GeSi3 (space group Pm); GFN1-xTB (tight binding); minimum optical phonon frequency ω_min at the Γ point (imaginary modes negative) 63.18 cm^-1
C₂MoSi (space group P3m1), +0.8% biaxial strain in the (0001) plane; GGA-PBE; ε⊥ (normal to the (0001) plane) -0.433 %
hexagonal yttria (space group P3̄m1); r2SCAN+D3(BJ); ΔEf -3.88 eV per atom [measured: Y2O3 (C): formation enthalpy = -1905.3 kJ/mol, or -3.9494 eV/atom (298 K)]
HfS₄Sn (space group Cmmm), -0.8% biaxial strain in the (001) plane; r²SCAN; maximum first-shell S–neighbour separation r_max 2.628 angstrom; ε⊥ (normal to the (001) plane) 0.635 %
ζ-Mn2N (space group Pbcn), -1.2% uniaxial strain along [001]; GGA-PBE; maximum first-shell Mn–neighbour separation r_max 1.963 angstrom; mean strain normal to the load axis 0.323 %
O₂₄VZr₁₁ (space group Pmm2), +2% biaxial strain in the (001) plane; GGA-PBE; average volume per atom 11.8 Å³ per atom
GeSbScSe₄ (space group I4̄m2), +2.4% uniaxial strain along [001]; PET-OMat-S (machine-learned potential); E_strain 4.662 meV per atom; axial stress under uniaxial loading (tensile positive) 2.334 GPa
silver nitrite (space group Imm2), -1.2% uniaxial strain along [100]; PET-MAD-S 1.6+D3(BJ) (machine-learned potential); average volume per atom 12.9 Å³ per atom [measured: unstrained AgNO2 (Imm2): volume = 14.10 Å³/atom (diffraction)]
inverse spinel magnesium gallate (space group Imma), -2.4% uniaxial strain along [010]; MACE-MPA-0 (machine-learned potential); E_strain 4.663 meV per atom; axial stress under uniaxial loading (tensile positive) -5.968 GPa
Ga₃InS₃Se (space group P3m1); PBE+D3(BJ); theoretical band-gap energy 1.11 eV
AlInO₆Sc₂ (space group R3); r²SCAN (remark: doubtful); hole conductivity effective mass (directional harmonic mean) 1.809 mₑ
HfTaC2 (space group P4/mmm); r2SCAN+rVV10; average volume per atom 11.7 Å³ per atom
Mn₃Pt (space group Pm3̄m); GGA-PBEsol (remark: not the ground state); density of states within about 0.2 eV of the Fermi energy 1.206 states/eV per atom; spin polarisation near the Fermi level 15.64 %; Voigt–Reuss–Hill shear modulus 194.0 GPa; VRH Young's modulus 476.9 GPa; elastic constant C11 471.6 GPa; elastic constant C12 204.4 GPa
Bi₂FeGaO₆ (space group R3); GGA-PBEsol; ΔEf -1.43 eV per atom
Al₃InO₆ (space group Cm), -0.5% biaxial strain in the (001) plane; HSE06@PBE; theoretical band-gap energy 4.82 eV
HfN₄Zr₃ (space group C2/m); r²SCAN; shortest Zr–X distance (X in the first shell) 2.285 angstrom; maximum first-shell Zr–neighbour separation r_max 2.322 angstrom